DFT results

Task: estimate the DFT-LDA result for CrPdOSe in Pm.
Answer: lattice constant a 5.126 Å, lattice constant b 3.041 Å, lattice constant c 7.136 Å, density 7.779 g/cm³, mean distance to the nearest neighbour 2.061 Å and β of the conventional cell 103.5 °

Measurements on unstrained BeO (wurtzite, P63mc) find a band gap of 10.5 eV (approximate value).
Task: estimate the HSE06@PBE result for wurtzite BeO (+1.5% uniaxial strain parallel to [0001]).
Answer: theoretical smallest direct gap 9.375 eV

As measured, TiO2 (P42/mnm) has a volume of 10.41 Å³/atom (diffraction).
Q: What does DFT-LDA give for TiO2 in P42/nmc?
A: The volume is 9 Å³ per atom.

Q: What does WC give for Hf2NbTiO8 in Pmm2 (remark: doubtful)?
A: The density of states within about 0.4 eV of the Fermi level is 0.292 states/eV per atom and the spin polarisation near the Fermi level is 65.81 %.

When SiO2 (P42/mnm) at ambient pressure is measured, the optical gap is 8.75 eV (single crystal, 290 K, optical absorption threshold).
Q: What does HSE06@PBE give for beta-cristobalite SiO2 in I-42d (under an applied pressure of 7.5 GPa)?
A: The theoretical smallest direct gap is 8.400 eV.

Experimentally, CaTe (Fm-3m) has a volume of 31.93 Å³/atom (diffraction).
Q: What does DFT (PBEsol) give for rock salt CaTe?
A: The volume is 31 Å³ per atom.

Task: estimate the rVV10 result for GePS3 in Pc (with the lattice vectors of SnPS3).
Answer: mean electron effective mass 0.71 electron masses

Q: What does rev-vdW-DF2 give for Li8S in Immm (remark: doubtful: it includes the strain energy of another functional's geometry)?
A: The formation energy is -0.4 eV per atom.